Simulation summary

Calculations on monoclinic magnesium cadmium zinc selenide (Mg3CdZn4Se8) (Pm) with PBE yield an average of the 4 shortest interatomic distances from the Se site of 2.554 Å. With LDA, we obtain for tetragonal hafnium cobalt nickel silicide (HfCoNiSi2) (I-4m2) (-1.5% biaxial strain parallel to (100)) a DOS within ~0.2 eV of EF of 0.759 states/eV per atom and a largest atomic spin magnetic moment of 0.000 μ_B. Experimentally, CdO (NaCl structure, Fm-3m) has a Debye temperature of 255 K (diffraction, divalent-ion scattering factors, X-ray Debye-Waller factors). With PBEsol, we obtain for wurtzite CdO (P63mc) a C44 of 17.89 GPa, a Poisson's ratio (Voigt–Reuss–Hill average) of 0.425, a longitudinal wave speed cL in a polycrystal of 4.357 km s⁻¹, a transverse elastic wave velocity in the polycrystal of 1.576 km s⁻¹ and an elastic-constant Debye temperature TD of 210.2 K. With LDA, we obtain for Co2PtSi6 (Immm) (-2.25% biaxial strain in the (100) plane) a DOS within ~0.2 eV of EF of 0.274 states/eV per atom, an E_strained − E_unstrained of 13.41 meV/atom and an avg. in-plane stress (+ = tension) of -7.305 GPa. Calculations on monoclinic Zr3TiO6Se2 (Pm) (pressure: 12 GPa) with r2SCAN yield a directionally averaged hole effective mass (harmonic mean) of 0.565 mₑ. With PET-MAD-S 1.6+D3(BJ) (machine-learned potential), we obtain for RbLuO2 (R-3m) a lowest ω_opt(Γ) (< 0 if imaginary) of 73.05 1/cm. Calculations on calcite-type sodium nitrate (uniaxial [11-20] strain of +1%, laterally clamped) with r2SCAN yield an E_strained − E_unstrained of 0.061 meV/atom and an applied uniaxial stress (σ > 0 for tension) of 0.644 GPa. As measured, SiO2 (P41212) has a formation enthalpy of -908.3 kJ/mol (298 K). With r2SCAN+D3(BJ), we obtain for α-cristobalite SiO2 (P41212) an E_f of -3.03 eV atom⁻¹. Calculations on monoclinic Pt2Ni2GeSi3 (Pm) with PBEsol yield a DOS within ~0.2 eV of EF of 0.316 states/eV per atom. With MACE-MPA-0 (machine-learned potential), we obtain for monoclinic platinum palladium nickel silicide (PtPdNi2Si4) (Pm) an atomic volume of 13.6 A^3/atom. With PBE, we obtain for orthorhombic SnSiO4 (Cmmm) (-1% uniaxial deformation along [001]) a calculated bandgap energy of 1.83 eV. Calculations on cubic zinc oxide (F-43m) ((110)-plane biaxial strain: -4.5%, cell clamped out of plane) with WC yield a lowest ω_opt(Γ) (< 0 if imaginary) of 443.4 1/cm.